Computed values

NaLiNb₂O₆ (space group R3, No. 146) by PBEsol => computed smallest valence-to-conduction band gap at the same k-point 3.156 eV
Sr₃Ru₂O₅Br₂ (space group I4/mmm, No. 139), +1.5% biaxial strain in the (001) plane by PET-OMAD-S (machine-learned potential) => V/N 16.7 Å³ per atom
TaRuCo₂ (space group P4/mmm, No. 123) by LDA => near-Fermi-level density of states (DOS, window half-width ≈ 0.2 eV) 1.005 states/eV per atom, mean carrier speed at the Fermi energy 3.356 10⁵ m/s
ScFeS₃ (space group Pm-3m, No. 221) by PBE (remark: doubtful: it includes the strain energy of another functional's geometry) => ΔH_f -0.45 eV atom⁻¹
L12 Fe3Ga (space group Pm-3m), spins ferromagnetic by PBE => near-Fermi-level density of states (DOS, window half-width ≈ 0.4 eV) 0.593 states/eV per atom, spin polarisation of the electronic states near the Fermi level -36.19 %, maximum atom-resolved spin moment 2.372 μB; vs lab value: Fe3Ga (Fm-3m): ordered moment = 2.5 μB (for Fe)
ordered Si₀.₅Ge₀.₁₂₅Sn₀.₃₇₅ (space group R3m, No. 160), -1.6% biaxial strain in the (0001) plane by GFN1-xTB (tight binding) => strain-induced change in total energy 4.104 meV/atom, average in-plane normal stress (+ tensile, − compressive) -1.506 GPa
B2NAs (space group P-4m2), -0.5% biaxial strain in the (110) plane by r2SCAN => strain-induced change in total energy 0.799 meV/atom, average in-plane normal stress (+ tensile, − compressive) -2.457 GPa
KCeIrO₄ (space group I4mm, No. 107) by PBEsol => net magnetization 0.03 μB per atom
rhombohedral MoS₂ by PBE+D3(BJ) (remark: without LO-TO splitting) => highest-frequency Γ mode without LO–TO splitting 463 cm-1; vs lab value: MoS2 (P63/mmc): highest zone-centre phonon = 470 cm⁻¹ (300 K, infrared reflectivity)
W₃Hf₅Si₆Ge₂ (space group Pmm2, No. 25) by PBEsol => near-Fermi-level density of states (DOS, window half-width ≈ 0.4 eV) 0.445 states/eV per atom
zinc-blende GeC (space group F-43m) by r2SCAN => relative total energy (Pm phase taken as zero) -459.3 meV/atom
Pb₂ZrTiO₆ (space group Amm2, No. 38) by SevenNet-l3i5 (machine-learned potential) => min. optical phonon freq. at Γ (imag. as negative) 21.43 cm-1
TaNb5N6 (space group Cm), +3% biaxial strain in the (001) plane by PBE => maximum distance from Ta to its first-shell neighbors 2.266 Å, strain along the (001) plane normal -1.822 %
ordered Ga₀.₅Al₀.₅N (space group P3m1, No. 156), +0.5% biaxial strain in the (0001) plane by PBEsol => V/N 11.0 Å³ per atom
PbPtS₄ (space group P-3m1, No. 164) by optB88-vdW => near-Fermi-level density of states (DOS, window half-width ≈ 0.2 eV) 0.136 states/eV per atom, G_H 22.19 GPa, E_Hill 57.24 GPa, elastic stiffness coefficient c11 142.2 GPa, elastic stiffness coefficient c12 46.16 GPa, elastic stiffness coefficient c13 27.04 GPa
ordered In₀.₂₅Al₀.₇₅As (space group P-43m, No. 215), +2.25% uniaxial strain along [001] by PBE => min. optical phonon freq. at Γ (imag. as negative) 69.53 cm-1
Ag3Cu3Pb2 (space group Pmm2) by LDA => ΔH_f 0.16 eV atom⁻¹
CoS₂ (space group Pa-3, No. 205), at 4.5 GPa by MACE-MPA-0 (machine-learned potential) => V/N 13.2 Å³ per atom; vs lab value: CoS2 (Pa-3) at ambient pressure: volume = 14.16 Å³/atom (295 K, diffraction)
PdNi₃Ge₂Si₂ (space group Pm, No. 6) by PBEsol => cell parameter a 5.353 Å, b-axis length 3.402 Å, lattice parameter c 5.800 Å, density 7.609 g cm⁻³, average nearest-neighbour interatomic distance 2.330 Å, lattice angle β of the conventional cell 90.44 degrees
GeSb2S4 (space group R3m), -0.5% uniaxial strain along [0001] by LAK => reciprocal of the direction-averaged inverse hole effective mass 0.576 m0
ordered InAs₀.₅Sb₀.₅ (space group P4mm, No. 99), started as Pmm2 by PBE => ΔH_f 0.00 eV atom⁻¹
LaRhGe₃ (space group I4mm, No. 107) by PBE+SOC => computed energy gap 0.00 eV; vs lab value: band gap = 0 eV (a metal, no gap)
Ba₂CoNbO₆ (space group P4/mmm, No. 123) by PBE => near-Fermi-level density of states (DOS, window half-width ≈ 0.2 eV) 0.289 states/eV per atom, maximum atom-resolved spin moment 2.385 μB
trigonal Li₂ZrF₆, -1% biaxial strain in the (0001) plane by PBEsol => strain-induced change in total energy 0.715 meV/atom, average in-plane normal stress (+ tensile, − compressive) -1.036 GPa
ZrTiO4 (space group C2) by LDA (remark: doubtful: it includes the strain energy of another functional's geometry) => ΔH_f -3.29 eV atom⁻¹; vs lab value: ZrTiO4 (Pbcn): formation enthalpy = -2024.1 kJ/mol (298 K)
MgNi2O3 (space group P-3m1) by WC => electron effective mass m* 1.09 m0
WAl (space group R-3m, No. 166) by LDA => near-Fermi-level density of states (DOS, window half-width ≈ 0.2 eV) 0.565 states/eV per atom, mean carrier speed at the Fermi energy 5.861 10⁵ m/s
GaAl₂N₃ (space group P3m1, No. 156), +1% biaxial strain in the (11-20) plane by PBEsol => min. optical phonon freq. at Γ (imag. as negative) 144.2 cm-1, average high-frequency dielectric constant 5.031, isotropically averaged refractive index n(λ → ∞) 2.243; vs lab value: GaAl2N3 (alloy, P63mc): refractive index = 2.176 (film, in the basal plane, prism coupling at 632.8 nm)
In₅Sb₄Bi (space group R3m, No. 160), +1.6% biaxial strain in the (0001) plane by PBEsol => V/N 36.1 Å³ per atom
farringtonite Mg₃P₂O₈, +3% shear strain between [100] and [010] by PBE => strain-induced change in total energy 1.378 meV/atom, shear stress 1.164 GPa
CsNiRhF6 (space group Imma) by PBE+U => cell parameter a 7.381 Å, b-axis length 7.431 Å, lattice parameter c 10.59 Å
B1 CsF by PBE => V/N 27.9 Å³ per atom; vs lab value: volume = 27.11 Å³/atom (diffraction)